Within DFT (PBEsol), tetragonal manganese distannide in I4/mcm, tetragonal is found to have a mean linear thermal expansion coefficient at 300 K (full QHA, PBEsol) of 19.5 ×10⁻⁶ K⁻¹ and a fraction of the positive contribution to thermal expansion canceled by modes with negative Grüneisen parameters at 300 K (PBEsol) of 0.00 %.

Within DFT (PBEsol), inverse trirutile Cr₂TeO₆ is found to have a mean linear thermal expansion coefficient at 300 K (full QHA, PBEsol) of 5.2 ×10⁻⁶ K⁻¹ and a fraction of the positive contribution to thermal expansion canceled by modes with negative Grüneisen parameters at 300 K (PBEsol) of 0.00 %. When it is measured, the linear thermal expansion coefficient is 4.79 10⁻⁶/K (powder, 295 to 973 K, high-temperature X-ray diffraction in vacuum).

B2 FeCo in Pm-3m was studied in DFT (PBEsol), where its mean linear thermal expansion coefficient at 300 K (full QHA, PBEsol) equals 7.9 ×10⁻⁶ K⁻¹ and its fraction of the positive contribution to thermal expansion canceled by modes with negative Grüneisen parameters at 300 K (PBEsol) equals 0.00 %.

TlGaTe2 in I4/mcm was studied in DFT (PBEsol), where its mean linear thermal expansion coefficient at 300 K (full QHA, PBEsol) equals 38.9 ×10⁻⁶ K⁻¹ and its fraction of the positive contribution to thermal expansion canceled by modes with negative Grüneisen parameters at 300 K (PBEsol) equals 0.00 %.